With HSE06 with spin-orbit coupling where it matters, at 300 K, we obtain for Sb4Cl13F7 (space group P1) an n-type DOS effective mass md* at the HSE06 level of 0.82 m_0.

With Boltzmann equation in r2SCAN, we obtain for TiGeO4 (space group Cmmm) an off-diagonal share of the lattice thermal conductivity at 300 K from r2SCAN Boltzmann transport of 2.56 %, a max-to-min anisotropy ratio of the phonon thermal conductivity at 300 K from r²SCAN BTE calculations of 2.18, a 300 K lattice thermal conductivity (LTC) in the lowest-κ direction from r2SCAN Boltzmann transport calculations of 12.69 W/mK, a mean relative phonon linewidth at 300 K (BTE, r2SCAN) of 2.34 %, a Tr(κL)/3 at 300 K from DFT (r2SCAN) and the Boltzmann transport equation of 18.85 W/mK and a r²SCAN κl,avg at T = 300 K and grain size d = 20 nm of 8.57 W/mK.

Calculations on the (105) Cd4Na3 surface (space group Immm) with r2SCAN+rVV10 (remark: perhaps lowered by a distortion) yield a surface formation energy of 0.41 J m⁻².

Calculations on ZrGe2O6 (space group P-31m) with r2SCAN+rVV10 yield a LTC in the direction of easiest heat flow at 300 K from the phonon Boltzmann equation at the r2SCAN level of 19.15 W/mK.

With r2SCAN+rVV10, we obtain for Cd3Mg2Se5 (space group Cmc2_1) (temperature: 300) a phonon thermal conductivity along the c axis at 300 K from r2SCAN Boltzmann transport calculations of 3.89 W/mK.

With r2SCAN meta-GGA, we obtain for Y3GaO (space group Pnma) (wavelength: 555, thickness: 200) a smallest eigenvalue of the plasma frequency tensor of 1.01 eV, an ωp,mid/ωp,max (principal values) of 0.60, a reflectivity R(λ = 555 nm) of 46 %, a plasmonic quality factor −ε1/ε2 at 555 nm of 0.00, a L* colour parameter of 73.2 and a CIELAB a* of 0.00.

Calculations on LaGe (space group Cmcm) with r2SCAN meta-GGA yield a maximum atomic magnetic moment μ_max of 0.14 Bohr magnetons, a spontaneous magnetization of 0.00 T, a magnitude of the spin polarization at the Fermi level of 0.00 % and an energy of the lowest non-ferromagnetic order relative to the ferromagnetic state of -11 meV per magnetic atom.

Calculations on Nd3B2N3 (space group Cmmm) with linear response in r2SCAN yield a total EPC strength of 0.76.

With Boltzmann equation in PET-MAD, on a structure that the potential relaxed and DFT didn't, we obtain for CaF2 (space group Fm-3m) (temperature: 300) a coherence fraction κC/κL at 300 K (MLIP, BTE) of 5.56 %, a four-phonon scattering fraction for heat-carrying phonons at 300 K (BTE, MLIP) of 12.5 %, a cutoff MFP giving half of the total lattice thermal conductivity at 300 K by the BTE with a machine-learned force field of 7.6 nm, an a-axis lattice thermal conductivity at 300 K (BTE, machine-learned potential) of 8.97 W/mK, a bb component of the lattice thermal conductivity tensor at 300 K (BTE with MLIP force constants) of 8.97 W/mK and a c-axis κ_lat at 300 K from Boltzmann transport with a machine-learned force field of 8.97 W/mK. In experiments on it, the thermal conductivity is 10 W/(m K) (295 K) and the thermal conductivity is 9.5 W/(m K) (298 K).

Calculations on Zn4TeSe3 (space group R3m) with DD-RSH-CAM with spin-orbit coupling yield a computed energy band gap of 1.70 eV.

With r2SCAN+rVV10, we obtain for Zn4HgS5 (space group R3m) a crystallographic density Dx of 5.05 g/cm³, an energy relative to competing phases of 30 meV per atom and a cohesive energy of the solid of 3.08 eV/atom.

With r2SCAN meta-GGA, we obtain for ScCd2SbO6 (space group R3) a crystallographic density Dx of 6.64 g/cm³, an energy relative to competing phases of -11 meV per atom and a cohesive energy of the solid of 4.65 eV/atom.

With the Bethe-Salpeter equation for an X-ray absorption spectrum (on r2SCAN's bands), we obtain for TmCsS2 (space group R-3m) a BSE absorption cross-section at the first S K-edge peak of 0.21 Mb.

Calculations on BeZnSe2 (space group I-42d) with strained cells' levels (r2SCAN, without spin-orbit coupling) yield an electron deformation potential of 2.6 eV.

With anisotropic Eliashberg theory in r2SCAN, we obtain for Sc4GeTe3 (space group P2/c) an anisotropic Eliashberg Tc (r2SCAN) of 0.0 K.

Calculations on the (11-1) AlGa2AsTe3 surface (space group Cm) with r2SCAN meta-GGA yield a surface formation energy of 0.31 J m⁻².

With r2SCAN+U, we obtain for Fe5Cu2Li5O12 (space group C2) a phonon mean free path at 50% cumulative lattice thermal conductivity at 300 K (BTE, r2SCAN+U) of 47.4 nm and a four-phonon contribution to the total scattering rate of heat-carrying phonons at 300 K (BTE, r2SCAN+U) of 9.6 %.

Calculations on Ga4PbO8 (space group C2/m) (temperature: 300, mass of: Pb, mass: 118.7) with Boltzmann equation in the hybrid HSE06, with Pb's mass set to 118.7 yield a direction-averaged lattice thermal conductivity κ_lat at 300 K from the HSE06 phonon BTE with one element's atomic mass altered of 9.33 W/mK, a largest eigenvalue of the κl tensor at 300 K (Peierls–Boltzmann equation, HSE06, mass of one species rescaled) of 12.75 W/mK, a phonon thermal conductivity κph in the lowest-κ direction at 300 K, from the Boltzmann equation with the HSE06 hybrid functional and a modified mass for one element of 6.21 W/mK, a HSE06 BTE anisotropy factor of κ_lat (max/min over directions) at T = 300 K with the mass of one atomic species changed of 2.05, an average isotopically pure lattice thermal conductivity at 300 K (BTE, HSE06, atomic mass of one element changed) of 9.38 W/mK and a phonon ⟨Γ/ω⟩ at 300 K (HSE06, BTE, modified mass for one element) of 1.80 %.

Calculations on Al4SiO8 (space group C2/m) with Boltzmann equation in r2SCAN+rVV10 yield an off-diagonal share of the lattice thermal conductivity at 300 K from r2SCAN Boltzmann transport of 1.98 %, a max-to-min anisotropy ratio of the phonon thermal conductivity at 300 K from r²SCAN BTE calculations of 2.41, a 300 K lattice thermal conductivity (LTC) in the lowest-κ direction from r2SCAN Boltzmann transport calculations of 17.78 W/mK, a mean relative phonon linewidth at 300 K (BTE, r2SCAN) of 0.98 % and an isotropically averaged lattice contribution to the thermal conductivity at 300 K (vdW-corrected r2SCAN) of 28.9 W/mK.

Calculations on the (011) surface of MoPt (space group Pmma) with r2SCAN meta-GGA yield a surface formation energy of 2.61 J m⁻².

Calculations on cryolite-type Na3CuF6 (space group P21/c) with r2SCAN+U yield a computed Eg^dir of 2.91 eV.

With rev-vdW-DF2, we obtain for ZnBaF4 (space group Cmc2_1) a V/N of 15.0 A^3/atom. When ZnBaF4 (Cmc21) is measured, the volume is 14.85 Å³/atom (295 K, diffraction).

Calculations on the (0001) Cu3IrMg2 surface (space group R-3m) with r2SCAN meta-GGA yield a surface formation energy of 1.53 J m⁻².

With r2SCAN meta-GGA, we obtain for Zr7N8 (space group P-1) a formation enthalpy of -1.89 eV/atom.